DFT results

Within GGA-PBEsol, orthorhombic Mn$_3$Pt$_4$Ni in No. 65 (+3.6% uniaxial strain along [100]) (remark: doubtful) is found to have a strain energy of 10.65 meV/atom.

RbCuWO4 in I-4 (+1.5% biaxial strain in the (001) plane) was studied in SCAN+rVV10, where its calculated band gap equals 1.63 eV.

Within GGA-PBEsol, CuAgSi4P6 in Cm is found to have a unit cell dimension a of 6.510 Å, a lattice constant b of 11.14 Å, a c-axis lattice parameter of 6.510 Å, a theoretical density of 3.534 g/cm3, a mean nearest-neighbour (NN) spacing of 2.244 Å and a lattice parameter β (conventional cell) of 110.8 deg.

Within PET-MAD-S 1.6 (machine-learned potential), orthorhombic HfNb$_2$Ta$_6$C$_6$ in No. 71 is found to have a wavenumber of the lowest-lying optical phonon at the Brillouin zone centre (negative if imaginary) of 102.8 cm⁻¹.

Within r²SCAN, tetragonal YSc$_2$Pd$_3$ in No. 123 (at 10 GPa) is found to have a unit cell dimension a of 3.258 Å, a c-axis lattice parameter of 9.990 Å, a theoretical density of 7.802 g/cm3, a mean nearest-neighbour (NN) spacing of 2.801 Å, a distance from scandium to the closest atom in its first coordination shell of 2.756 Å and a maximum first-shell bond length around scandium of 2.805 Å.

BiFe2AlO6 in P4/mmm was studied in PBEsol+DMFT, where its maximum long-time d-shell magnetic moment in the paramagnetic phase equals 3.965 μ_B and its maximum short-time (τ = 0) d-shell moment equals 4.103 μ_B.

tetragonal CrPt$_4$Ni$_3$ in No. 139 (-2.4% uniaxial strain along [001]) was studied in HSE06, where its electronic DOS in a window of about ±0.2 eV centered on the Fermi energy equals 0.371 states/eV per atom, its spin polarization ratio near the Fermi energy equals -45.96 % and its largest atomic spin magnetic moment equals 3.017 μ_B.

FeCoNi3 in R3m was studied in r²SCAN, where its volume equals 10.8 Å3/atom.

Within rVV10, triclinic C$_{16}$H$_{22}$Br$_6$F$_2$N$_2$Sn in No. 2 is found to have a m$_e$* of 2.24 m_e.

Within r²SCAN, rhombohedral Zn$_3$Ga$_2$Se$_6$ in No. 146 (+1% biaxial strain in the (10-10) plane) is found to have a harmonic average of the effective mass of holes over crystal directions of 0.751 m_e, a strain energy of 1.310 meV/atom and an average of the two in-plane principal stresses (tension taken as positive) of 0.954 GPa.

Within GGA-PBEsol, tetragonal Co$_2$Al$_3$ in No. 139 (at 3 GPa) is found to have a net spin moment of 0.19 Bohr magnetons per atom.

Within HSE06, monoclinic Sc$_4$As$_2$Se$_3$ in No. 12 is found to have a mean distance d$_{avg}$ of the 4 nearest atoms from the As site of 2.623 Å.

Within PBEsol+SOC, rhombohedral KNdO$_2$ in No. 166 is found to have an electronic DOS in a window of about ±0.2 eV centered on the Fermi energy of 1.149 states/eV per atom, a largest atomic spin magnetic moment of 2.804 μ_B and a magnitude of the largest atomic orbital magnetic moment of 1.957 μ_B.

Within GGA-PBEsol, tetragonal Cs$_3$Na$_2$Cl$_3$IBr in No. 119 (on the lattice of Cs3Ag2Cl3IBr) is found to have a m$_e$* of 0.40 m_e.

Within MACE-MPA-0 (machine-learned potential), SrNi3O4 in Cmmm is found to have a wavenumber of the lowest-lying optical phonon at the Brillouin zone centre (negative if imaginary) of 79.35 cm⁻¹.

monoclinic Y$_3$Sc$_3$C$_2$ in No. 12 (C2/m order with 61% unlike pairs) was studied in r²SCAN, where its volume equals 22.7 Å3/atom.

Within GLLB-SC, Te2SeSO8 in Cm is found to have a m$_e$* of 0.65 m_e.

Within vdW-DF3-opt1, orthorhombic La$_2$YBiSb in No. 26 (remark: doubtful: it includes the strain energy of another functional's geometry) is found to have an E$_{form}$ of -0.98 eV atom⁻¹.

Within HSE06, monoclinic Ga2S3 in Cc is found to have a distance from gallium to the closest atom in its first coordination shell of 2.199 Å and a maximum first-shell bond length around gallium of 2.333 Å.

monoclinic W$_5$Mo$_7$ in No. 10 was studied in PET-OMat-S (machine-learned potential), where its E$_{form}$ equals -0.01 eV atom⁻¹.

LiZn2AlSe4 in I-4 was studied in HSE06, where its theoretical density equals 4.343 g/cm3, its mean nearest-neighbour (NN) spacing equals 2.433 Å, its unit cell dimension a equals 5.666 Å, its c-axis lattice parameter equals 11.45 Å and its mean distance d$_{avg}$ of the 4 nearest atoms from the Zn site equals 2.476 Å.

orthorhombic Au$_2$Cu$_3$NiBi$_2$ in No. 38 was studied in r²SCAN, where its volume equals 17.5 Å3/atom.

monoclinic C$_{20}$H$_{28}$Br$_2$O$_4$ in No. 14 was studied in optB88-vdW, where its calculated direct band gap equals 3.845 eV.

Within r2SCAN+rVV10, trigonal SnTaMoS$_6$ in No. 156 (at 3 GPa) is found to have an electronic DOS in a window of about ±0.2 eV centered on the Fermi energy of 0.316 states/eV per atom.

Within GGA-PBEsol, monoclinic Hf$_2$Pd$_3$Au$_4$ in No. 12 (+2.4% uniaxial strain along [010]) is found to have an electronic DOS in a window of about ±0.2 eV centered on the Fermi energy of 0.332 states/eV per atom, a strain energy of 3.389 meV/atom and a σ (uniaxial, tension positive) of 2.712 GPa.

triclinic C$_{14}$H$_{12}$O$_8$S$_4$ in No. 2 (at 3 GPa) was studied in DD-r2SCANH, where its calculated direct band gap equals 2.359 eV.

Within HSE06, C3H6CrN2O6 in P21/m (at 0.5 GPa) is found to have a calculated direct band gap of 2.851 eV.

tetragonal WSb$_2$ in No. 140 was studied in rev-vdW-DF2, where its volume equals 21.9 Å3/atom.

β-cristobalite SiO2 in I-42d was studied in HSE06, where its volume equals 15.4 Å3/atom. In the lab, SiO2 (P3221) shows a volume of 12.58 Å³/atom (298 K, diffraction).

monoclinic PdS$_2$O$_5$ in No. 15 (+1.2% biaxial strain in the (010) plane) was studied in LMBJ, where its calculated direct band gap equals 1.723 eV.

Within r2SCAN-L, hexagonal Au$_6$In$_2$SnSb in No. 187 is found to have an electronic DOS in a window of about ±0.2 eV centered on the Fermi energy of 0.475 states/eV per atom.

Within TPSSh, Mg2SiO4 in P-3m1 is found to have a calculated direct band gap of 6.007 eV and a median optical excitation energy of 13.65 eV. In the lab, Mg2SiO4 (forsterite, Pnma) shows an optical gap of 7.5 eV (single crystal, onset of absorption, possibly excitonic, band gap may be higher, optical transmission).